Computed values

AuSb$_8$ [P-3m1, No. 164] by DFT (PBEsol) => volume 27.9 Å³/atom
YGaAl [P-6m2] by r2SCAN meta-GGA => volume 21.4 Å³/atom
KNaSiF6 [R3] by r2SCAN meta-GGA => volume 13.8 Å³/atom [experiment: KNaSiF6 (Pnma): volume 13.94 Å³/atom (diffraction)]
TaNI [Pmmn, No. 59] by r2SCAN+rVV10 => volume 21.8 Å³/atom
Ca3Ni2BN4 [P-4m2] by r2SCAN meta-GGA => volume 14.0 Å³/atom
copper(II) fluoride [Pbca, No. 61] by r2SCAN meta-GGA => volume 11.0 Å³/atom [experiment: CuF2 (P21/c): volume 11.57 Å³/atom (diffraction)]
ThRh$_2$Ge$_2$ [P4/nmm, No. 129] by r2SCAN meta-GGA => volume 18.2 Å³/atom
LaCuSb$_2$ [Cmcm, No. 63] by r2SCAN+rVV10 => volume 24.7 Å³/atom